Compound; Symmetry; System; Method; Remark; Result; experiment
tetragonal HfCo2Si2; I4/mmm; -; DFT (PBE); -; mean density of states in a window of roughly ±0.2 eV centred on EF 0.490 states/eV per atom; -
4H-SiC; P63mc; (0001) plane strained biaxially by +2.4%; PET-OMAD-S (machine-learned potential); -; volume 10.8 Å³ per atom; unstrained SiC (R3m): volume = 10.36 Å³/atom (diffraction)
InAs; -; uniaxial strain ε = +1% along [001]; HSE03; -; computed direct gap Eg,dir 0.254 eV; unstrained InAs (F-43m): band gap = 0.35 eV (bulk)
hexagonal AlTaSe4; P-6m2; at a pressure of 1.5 GPa; DFT-LDA; -; mean density of states in a window of roughly ±0.4 eV centred on EF 0.668 states/eV per atom; -
Ti2Pt2GeSi; P-4m2; -; PET-OMat-S (machine-learned potential); without LO-TO splitting; highest Γ-point phonon frequency 329 cm-1; -
rhombohedral LuSc3AlN5; R3m; -; DFT (PBE); doubtful; c 38.73 Å; -
BN; Fmm2; -; r²SCAN+rVV10; -; hole effective mass (harmonic mean over directions) 0.929 mₑ; -
MgMnSeTe; Pm; -; PET-OMat-S (machine-learned potential); -; incompressibility 55 GPa; -
orthorhombic ordered Si2.5Ge0.5C2; Imm2; uniaxial strain ε = -2% along [010]; PET-OMat-S (machine-learned potential); -; "energy difference ΔE with respect to the unstrained lattice 4.578 meV atom⁻¹; σ_uniaxial (tensile > 0) -6.258 GPa"; -
orthorhombic Sn2GePb; I212121; -; DFT (PBEsol); -; volume 33.0 Å³ per atom; -
rhombohedral PbSnF4; R-3m; -; SevenNet-l3i5 (machine-learned potential); -; formation energy per atom -2.35 eV per atom; -
monoclinic ZrSiN2O; Cc; -; DFT-LDA; -; formation energy per atom -2.10 eV per atom; -
rhombohedral Hf2CSi; R-3m; at a pressure of 8 GPa; DFT (PBE); -; mean density of states in a window of roughly ±0.2 eV centred on EF 0.321 states/eV per atom; -
tetragonal Fe4BiP; P4mm; -; SevenNet-0 (machine-learned potential); -; volume 13.9 Å³ per atom; -
monoclinic Au7Zn; P2/m; -; MACE-MPA-0 (machine-learned potential); -; volume 17.7 Å³ per atom; -
hexagonal WAsF; P-6m2; -; PW91; -; mean density of states in a window of roughly ±0.2 eV centred on EF 0.907 states/eV per atom; -
rhombohedral Au6HgSn; R-3m; -; SevenNet-l3i5 (machine-learned potential); -; lowest optical phonon frequency at Γ (imaginary shown as negative) 12.89 cm-1; -
rhombohedral Zr5AsPTe4; R3m; -; optB88-vdW; -; mean density of states in a window of roughly ±0.4 eV centred on EF 0.331 states/eV per atom; -
CuBiTeCl2; Cmcm; -; LDA (VWN); -; electron effective mass m* 0.35 mₑ; -
tetragonal AlVO4; I41/a; -; DFT (PBEsol); without LO-TO splitting; highest Γ-point phonon frequency 826 cm-1; -
orthorhombic ordered Mn3Ga0.5Al0.5; Cmmm; (001) plane strained biaxially by +1.6%; DFT (PBEsol); -; "mean density of states in a window of roughly ±0.2 eV centred on EF 0.908 states/eV per atom; spin polarization around the Fermi energy -50.33 %; largest atomic spin magnetic moment 2.608 Bohr magnetons; energy difference ΔE with respect to the unstrained lattice 5.337 meV atom⁻¹; average in-plane stress (tensile positive) 4.728 GPa"; -
La2Co3AuSi4; P-4m2; -; DFT-LDA; -; volume 16.0 Å³ per atom; -
BaSiO3; Amm2; +2% biaxial strain in the (001) plane, other dimensions held; DFT (PBEsol); doubtful; energy difference ΔE with respect to the unstrained lattice 8.221 meV atom⁻¹; -
orthorhombic ordered Sn0.5Ge0.25Si0.25O2; Cmm2; -; SevenNet-l3i5 (machine-learned potential); without LO-TO splitting; highest Γ-point phonon frequency 794 cm-1; -